First-principles data

[r²SCAN] yttrium oxyorthogermanate (Pnma): formation energy = -3.2 eV/atom
[r²SCANh] CaTi₂O₅ (Pbam): formation energy = -3.4 eV/atom
[r²SCAN] BiScS₃ (P2₁/m): formation energy = -1.3 eV/atom
[r²SCAN+rVV10] CoIrSe3 (P21/c): formation energy = -0.3 eV/atom
[r²SCAN] NaPdAl4As2 (R-3m): formation energy = -0.6 eV/atom
[r²SCAN] BaCa₄Se₅ (R-3m): formation energy = -2.3 eV/atom
[HSE06] Mg7Ge2Bi2 (R-3m): formation energy = -0.3 eV/atom
[r²SCAN+U] CdMn3Sb4O14 (P3121): formation energy = -1.8 eV/atom
[r²SCAN+rVV10] Ag₂SiS₃ (Imm2): formation energy = -0.4 eV/atom
[r²SCAN] Ni₂ThSe₄ (I4₁/a): formation energy = -1.0 eV/atom
[r²SCAN] YInN₂ (P3m1): formation energy = -0.9 eV/atom
[r²SCAN] CaMnSiS4 (Cmcm): formation energy = -1.3 eV/atom
[r²SCAN+U] Na₈SrCaFe₆(PO₄)₈ (P-1): formation energy = -2.4 eV/atom
[r²SCAN+rVV10] CsAgSnTe3 (C2/c): formation energy = -0.5 eV/atom
[PBEsol] Hf₅OsGe₃ (P6₃/mcm): formation energy = -0.5 eV/atom
[r²SCAN] ReB2-type manganese diboride: formation energy = -0.2 eV/atom; vs measured: MnB2 (P6/mmm): formation enthalpy = -63.3 kJ/mol (298 K, solution calorimetry)